hcp Ho [P6_3/mmc, no. 194]
functional: rev-vdW-DF2
bulk modulus B_0: 44 GPa
experimental value: bulk modulus 39.7 GPa (298 K)

Sc5Ge3 [P6_3/mcm, no. 193]
functional: vdW-DF-cx
lattice parameter a: 7.885 Å
c-axis length: 5.824 Å
experimental value: a = 7.94, c = 5.88 Å (hexagonal)

olivine Co2SiO4
functional: rVV10
local spin moment on Co: 2.44 Bohr magnetons
experimental value: ordered moment 3.35 μB (single crystal, for Co, Co2 site (4c), neutron diffraction)

GdScS3 [Pnma, no. 62], based on the r2SCAN crystal structure
functional: TASK
calculated smallest direct band-gap energy E_g,dir: 2.62 eV
experimental value: band gap 2.1 eV (optical band gap)

dwornikite (NiSO4·H2O)
functional: r2SCAN+U
lattice parameter a: 6.762 Å
b lattice parameter: 7.693 Å
c-axis length: 7.409 Å
lattice angle β: 116.82 deg
experimental value: a = 6.829, b = 7.605, c = 7.463 Å (monoclinic kieserite type (alpha), single crystal, 293 K, C2/c setting, single-crystal XRD, on the paper's own axes)

Hg3Se2Br2 [C2/m, no. 12]
functional: r2SCAN-L
heat of formation: -0.41 eV atom⁻¹

pyrite-type ZnS2
functional: r2SCAN-L
lattice parameter a: 5.957 Å
experimental value: a = 5.954 Å (pyrite, synthesized under high pressure)

hexagonal CrH [P6_3/mmc, no. 194]
functional: OFR2
local spin moment on Cr: 0.00 Bohr magnetons

NaCl-type LaS
functional: revPBE+D3
heat of formation: -2.29 eV atom⁻¹
experimental value: formation enthalpy -472 kJ/mol (298 K, solution calorimetry)

C15 HfMo2
functional: vdW-DF2
atomic volume: 19.1 A^3/atom
experimental value: volume 17.97 Å³/atom (diffraction)

CsCl-type TiFe
functional: LAK
heat of formation: -0.07 eV atom⁻¹
experimental value: formation enthalpy -45 kJ/mol (at 298 K, by solution calorimetry)

chalcopyrite CdSnAs2 [I-42d, no. 122]
functional: rVV10
C33: 63.4 GPa
C44: 28.8 GPa
C66: 28.2 GPa

Rb4Ge(P2Se6)2 [Pca2_1, no. 29]
functional: r2SCAN+rVV10
cohesive energy: 3.23 eV atom⁻¹

Cs2In2(Te4O10)(TeO3)2 [P-1, no. 2]
functional: r2SCAN+D4
heat of formation: -1.43 eV atom⁻¹

CaFeSi2O6 [C2/c]
functional: HSE
aggregate shear modulus: 47.7 GPa
polycrystalline elastic modulus E: 125 GPa
ν_iso: 0.307
C11: 198 GPa
C12: 79.1 GPa
C13: 61.8 GPa
experimental value: shear modulus 61 GPa (hedenbergite, single crystal, 298 K, isotropic aggregate value)

B1 NaCl
functional: r²SCAN
atomic volume: 22.0 A^3/atom
experimental value: volume 22.42 Å³/atom (295 K, diffraction)